Simulation summary

HfMn2Ni9 (P4/mmm), +0.75% uniaxial strain along [100] by DFT-HSE06 -> DOS within ~0.4 eV of E$_{F}$ 0.236 states/eV per atom, spin polarization around the Fermi energy -21.05 %, maximum atom-resolved spin moment 3.975 Bohr magnetons
orthorhombic Cu$_{2}$SrO$_{3}$ (#65) by PET-OMat-S (machine-learned potential) -> atomic volume 14 Å3/atom
tetragonal Ag$_{2}$EuSi$_{2}$ (#139) by DFT-PBEsol -> calculated band gap E$_{g}$ 0.0 eV
monoclinic RuPd$_{8}$Fe$_{2}$ (#12) by DFT-r2SCAN -> average distance from the Ru site to its 12 nearest neighbors 2.769 Å
Mg2LaTaO6 (R-3) by DFT-r2SCAN (remark: doubtful) -> conduction-band effective mass 1.57 mₑ
CdSnZn2Te4 (Aem2) by DFT-HSE06 (remark: doubtful: it includes the strain energy of another functional's geometry) -> energy per atom referenced to the I$\bar{4}$ atomic arrangement 3.193 meV per atom
monoclinic Sn$_{2}$Hg$_{2}$AsSb$_{3}$ (#8) by DFT-HSE06 (remark: doubtful: it includes the strain energy of another functional's geometry) -> energy per atom referenced to the C2 atomic arrangement 36.54 meV per atom
trigonal Mn$_{2}$TiSe$_{6}$ (#164), cell parameters taken from TiMn$_{2}$S$_{6}$ by DFT-HSE06 -> calculated band gap E$_{g}$ 0.0 eV
tetragonal ZnCuCaGe$_{2}$ (#119) by HSE12 (remark: without LO-TO splitting) -> maximum zone-center phonon frequency (no LO-TO splitting) 261 1/cm
PbCdSSe (Cm) by PBEsol0 -> calculated band gap E$_{g}$ 1.2 eV
Cs6OSe2 (P-3m1), at 0.5 GPa by DFT-PBEsol -> conduction-band effective mass 0.31 mₑ
orthorhombic GaKOSe (#25) by DFT (LDA) -> atomic volume 22 Å3/atom
hexagonal Hf$_{2}$CAs (#194), (0001)-plane biaxial strain: +2% by DFT-r2SCAN -> atomic volume 16 Å3/atom
tetragonal Cu$_{3}$Au$_{5}$ (#107) by DFT-r2SCAN (remark: doubtful: two programs disagree under PBEsol) -> atomic volume 15 Å3/atom
rhombohedral RuLaBa$_{2}$O$_{6}$ (#148), +1% [0001] uniaxial strain by DFT-r2SCAN -> atomic volume 16 Å3/atom; vs experiment: unstrained RuLaBa2O6 (P-1): volume = 15.59 Å³/atom (diffraction)
3R-Ta2CS2 (R-3m), +3% biaxial strain in the (0001) plane by HISS -> DOS within ~0.2 eV of E$_{F}$ 0.228 states/eV per atom
Ni3ZnAg2Cu9 (Cm) by DFT-HSE06 (remark: doubtful: it includes the strain energy of another functional's geometry) -> ΔE$_{f}$ 0.1 eV per atom
tetragonal C$_{4}$H$_{8}$I$_{4}$Sn (#114), (110)-plane biaxial strain: +1% by r2SCAN+D3(BJ) -> atomic volume 19 Å3/atom; vs experiment: unstrained C4H8I4Sn (P-421c): volume = 19.25 Å³/atom (298 K, diffraction)
trigonal Al$_{4}$CuAg$_{2}$Ni (#156) by PET-OMat-S (machine-learned potential) (remark: without LO-TO splitting) -> maximum zone-center phonon frequency (no LO-TO splitting) 317 1/cm
orthorhombic Al$_{5}$NbTi$_{6}$ (#65), (010)-plane biaxial strain: +2.4% by DFT-r2SCAN -> longest Ti bond length in the first coordination shell 3.441 Å, perpendicular strain ε$_{⊥}$ along the (010) normal -1.535 %
CsRb2IrO4 (I-4m2) by DFT-PBEsol -> ΔE$_{f}$ -1.3 eV per atom
orthorhombic NiPd$_{3}$Fe$_{3}$Mn (#25), (001)-plane biaxial strain: +2.4% by DFT-PBEsol (remark: doubtful: the average over energy may be far from the value at the Fermi level itself, and can even change the other way) -> DOS within ~0.2 eV of E$_{F}$ 0.713 states/eV per atom
monoclinic Cu$_{2}$CaSiSe$_{3}$Te (#8), Cm-ordered, unlike-pair fraction 44% by DFT-HSE06 (remark: doubtful: it includes the strain energy of another functional's geometry) -> total energy with respect to the Cm configuration with 54% unlike-atom pairs 4.984 meV per atom
C11H15CuCl2N2O2 (P1) by DD-PBE0 -> calculated smallest valence-to-conduction band gap at the same k-point 2.589 eV
RuPt6Ni (P4/mmm) by DFT-PBEsol -> second-order elastic constant C$_{13}$ 232.9 GPa, second-order elastic constant C$_{33}$ 387.8 GPa, second-order elastic constant C$_{44}$ 128.0 GPa, maximum atom-resolved spin moment 0.463 Bohr magnetons, Poisson's ratio ν$_{H}$ in the Hill approximation 0.338, polycrystalline longitudinal sound velocity 4.685 km/s
orthorhombic PdBaF$_{5}$ (#71) by WC -> DOS within ~0.2 eV of E$_{F}$ 0.087 states/eV per atom
trigonal Fe$_{2}$MgSr$_{3}$O$_{9}$ (#164), -4.5% biaxial strain in (0001), no Poisson relaxation by LAK -> magnetic moment 0.0 μB/atom
tetragonal Ni$_{4}$CuCo$_{3}$ (#123) by DFT-r2SCAN -> atomic volume 11 Å3/atom
rhombohedral BiIn$_{5}$Au$_{6}$ (#155), +4.5% [1$\bar{1}$00] uniaxial strain, lateral dimensions fixed by PET-OMAD-S (machine-learned potential) -> strain-induced change in total energy 11.66 meV per atom, applied uniaxial stress (σ > 0 for tension) 3.529 GPa
tetragonal Al$_{2}$Co$_{3}$Cu (#123) by PBEsol+SOC -> magnetic moment 0.2 μB/atom
cubic lithium hexahydridoplatinate(IV) (Li$_{2}$PtH$_{6}$) (#225), -1% [110] uniaxial strain by DFT-PBEsol -> strain-induced change in total energy 0.241 meV per atom, applied uniaxial stress (σ > 0 for tension) -0.700 GPa
octahydridosilsesquioxane (Si2O3H2) (R-3) by rev-vdW-DF2 -> median optical transition energy 11.17 eV